r²SCAN+D3 run on Sm2O3 in C2/m finished: a = 14.159 Å, unit-cell parameter b = 3.608 Å, unit-cell edge length c = 8.830 Å, lattice parameter β = 99.79 ° [experiment: a = 14.16, b = 3.621, c = 8.84 Å (powder X-ray diffraction, on the paper's own axes)]